Calculated properties

[PBEsol] Zn₂Sc₂O₅ (space group No. 194), -2.25% biaxial strain in the (11-20) plane, other dimensions held: theoretical smallest direct gap = 2.602 eV
[MACE-MPA-0 (machine-learned potential)] cubic LaCoO3 (space group Pm-3m): atomic volume = 12 A^3/atom [measured: volume 11.15 Å³/atom (diffraction)]
[HSEsol] ordered AlP₀.₅As₀.₅ (space group No. 156), +1.5% uniaxial strain along [11-20], other dimensions held: theoretical smallest direct gap = 2.877 eV
[PBE] AgCuAl (space group R3m): near-Fermi-level density of states (DOS, window half-width ≈ 0.2 eV) = 0.309 states/eV per atom, average Fermi velocity = 8.986 10⁵ m/s
[LDA+U] Pb₂ZrTiO₆ (space group No. 25), +1% biaxial strain in the (001) plane (remark: doubtful): hole effective mass (harmonic mean over directions) = 0.559 m_0
[r2SCAN] CdHgZn2S4 (space group P3m1), +1% biaxial strain in the (0001) plane: atomic volume = 23 A^3/atom
[vdW-DF-C09] PbCdSSe (space group No. 160), +1.5% biaxial strain in the (0001) plane: atomic volume = 25 A^3/atom
[PET-OMAD-S (machine-learned potential)] CsCl-type CoGa (remark: without LO-TO splitting): highest-frequency Γ mode without LO–TO splitting = 237 cm^-1
[PBE] C, sheet, -0.5% biaxial strain in its plane (remark: doubtful: it includes the strain energy of another functional's geometry): E_strained − E_unstrained = 4.720 meV/atom
[PBE] In₂GaAl₃P₂N₄ (space group No. 1), +2.4% biaxial strain in the (001) plane: lattice parameter a = 5.799 Å, b lattice parameter = 6.179 Å, cell parameter along the c axis = 6.050 Å, calculated density = 4.407 g cm⁻³, average nearest-neighbor distance = 2.067 Å, shortest bond length from Ga to its first coordination sphere = 1.976 Å
[r2SCAN+D3(BJ)] wurtzite AlSb (space group No. 186) (remark: doubtful: it includes the strain energy of another functional's geometry): total energy per atom referenced to the zinc-blende (B3) structure = 7.76 meV/atom
[PET-MAD-S 1.6 (machine-learned potential)] TiTaC2 (space group P4/mmm): atomic volume = 11 A^3/atom
[PBE] V2CN (space group P4/mmm), -2.4% biaxial strain in the (110) plane, other dimensions held: lowest optical-branch frequency at the BZ center (negative for an imaginary mode) = 182.9 cm^-1
[PET-OMAD-S+D3(BJ) (machine-learned potential)] In₃GaTe₂Se₂ (space group No. 156): lowest optical-branch frequency at the BZ center (negative for an imaginary mode) = 21.94 cm^-1
[PBE] Cd₃SeTe₂ (space group No. 156): theoretical band gap Eg = 0.4 eV
[LDA] ordered Zr₀.₂₅Ti₀.₇₅Si (space group No. 6), +1% biaxial strain in the (001) plane: atomic volume = 15 A^3/atom
[PBE] YGa₂BN₄ (space group No. 156): hole effective mass (harmonic mean over directions) = 0.748 m_0
[PBEsol] ordered AgCl₀.₆I₀.₄ (space group No. 71) (remark: without LO-TO splitting): highest-frequency Γ mode without LO–TO splitting = 174 cm^-1
[GW (G₀W₀@LDA)] HfSSe (space group P2/m), +2.25% biaxial strain in the (100) plane, other dimensions held: theoretical band gap Eg = 1.2 eV
[MS2] TaIr₂WO₈ (space group No. 35), on the lattice of TaNb2WO8 (remark: doubtful): near-Fermi-level density of states (DOS, window half-width ≈ 0.4 eV) = 0.332 states/eV per atom
[PW91] Pb₃Si₅ (space group No. 38) (remark: doubtful: it includes the strain energy of another functional's geometry): formation enthalpy = 0.4 eV/atom
[PBEsol] HfZr (space group P-3m1), on the lattice of ZrTi: average nearest-neighbor distance = 2.996 Å, average Hf-site bond length (12 nearest neighbors) = 3.015 Å
[rigid-ion Morse (force field)] ordered Mg₀.₅Zn₀.₅O (space group No. 166): relative total energy (Pmc21 phase taken as zero) = -94.60 meV/atom
[vdW-DF-C09] Li2TaSbO6 (space group R-3) (remark: without LO-TO splitting): highest-frequency Γ mode without LO–TO splitting = 819 cm^-1
[r2SCAN] PtSn₄ (space group No. 68), +1.5% biaxial strain in the (001) plane, other dimensions held: near-Fermi-level density of states (DOS, window half-width ≈ 0.2 eV) = 0.315 states/eV per atom, average in-plane stress (tensile positive) = 2.221 GPa
[r2SCAN] ordered Sc₀.₅Al₀.₅N (space group No. 33): calculated density = 3.423 g cm⁻³, average nearest-neighbor distance = 1.933 Å, lattice parameter a = 5.757 Å, b lattice parameter = 6.757 Å, cell parameter along the c axis = 4.986 Å, shortest interatomic distance involving Al = 1.876 Å
[vdW-DF-cx] WTi₂SnS₈ (space group No. 12), -1% uniaxial strain along [001]: theoretical band gap Eg = 0.0 eV
[PBE] L10 AuAg (space group P4/mmm): atomic volume = 18 A^3/atom
[PBE] MnP-type WP: near-Fermi-level density of states (DOS, window half-width ≈ 0.2 eV) = 0.404 states/eV per atom
[r2SCAN] HfNbC₂ (space group No. 166): theoretical band gap Eg = 0.0 eV
[PBEsol] ZrTl (space group No. 129), on the lattice of ZrAg: near-Fermi-level density of states (DOS, window half-width ≈ 0.2 eV) = 1.057 states/eV per atom, average Fermi velocity = 3.110 10⁵ m/s
[r2SCAN+SOC] Hf₂TiC₃ (space group No. 139): atomic volume = 12 A^3/atom